r²SCAN+U run on double perovskite MoMgBa2O6 (remark: without LO-TO splitting) finished: highest-frequency Γ mode without LO–TO splitting = 781 cm-1; vs lab value: highest zone-centre phonon = 779 cm⁻¹ (powder, Raman)
r²SCANh run on hexagonal Al3ErBaSiO3N4 (space group P6_3mc) (remark: without LO-TO splitting) finished: highest-frequency Γ mode without LO–TO splitting = 943 cm-1
r²SCAN+rVV10 run on cubic K3SbS3 (space group P2_13) (remark: without LO-TO splitting) finished: highest-frequency Γ mode without LO–TO splitting = 344 cm-1
r²SCANh run on orthorhombic Zn2SrO3 (space group Immm) (remark: without LO-TO splitting) finished: highest-frequency Γ mode without LO–TO splitting = 596 cm-1
r²SCAN run on Ga2TeS2 (space group I41md) (remark: without LO-TO splitting) finished: highest-frequency Γ mode without LO–TO splitting = 384 cm-1
r²SCAN0 run on cubic CdLu2O4 (space group Fd-3m) (remark: without LO-TO splitting) finished: highest-frequency Γ mode without LO–TO splitting = 612 cm-1
r²SCAN+U run on double perovskite MoMnBa2O6 (remark: without LO-TO splitting) finished: highest-frequency Γ mode without LO–TO splitting = 775 cm-1
r²SCANh run on triclinic AuSm3O6 (space group P-1) (remark: without LO-TO splitting) finished: highest-frequency Γ mode without LO–TO splitting = 655 cm-1
r²SCAN run on monoclinic NbO5P (space group Cc) (remark: without LO-TO splitting) finished: highest-frequency Γ mode without LO–TO splitting = 1157 cm-1
PBE0 run on tetragonal LaPbCsF6 (space group I4mm) (remark: without LO-TO splitting) finished: highest-frequency Γ mode without LO–TO splitting = 370 cm-1
r²SCAN run on tetragonal AgKO (space group I4/mmm) (remark: without LO-TO splitting) finished: highest-frequency Γ mode without LO–TO splitting = 502 cm-1
r²SCANh run on orthorhombic Al2ZnGeN4 (space group Pmn2_1) (remark: without LO-TO splitting) finished: highest-frequency Γ mode without LO–TO splitting = 809 cm-1
r²SCANh run on monoclinic BiLaCaSrO6 (space group Pc) (remark: without LO-TO splitting) finished: highest-frequency Γ mode without LO–TO splitting = 628 cm-1
r²SCAN0 run on β-MoMgO4 (remark: without LO-TO splitting) finished: highest-frequency Γ mode without LO–TO splitting = 1039 cm-1
r²SCAN run on tetragonal Sr3GeO5 (space group I4cm) (remark: without LO-TO splitting) finished: highest-frequency Γ mode without LO–TO splitting = 790 cm-1
r²SCAN run on orthorhombic InGd2SbO7 (space group Imma) (remark: without LO-TO splitting) finished: highest-frequency Γ mode without LO–TO splitting = 783 cm-1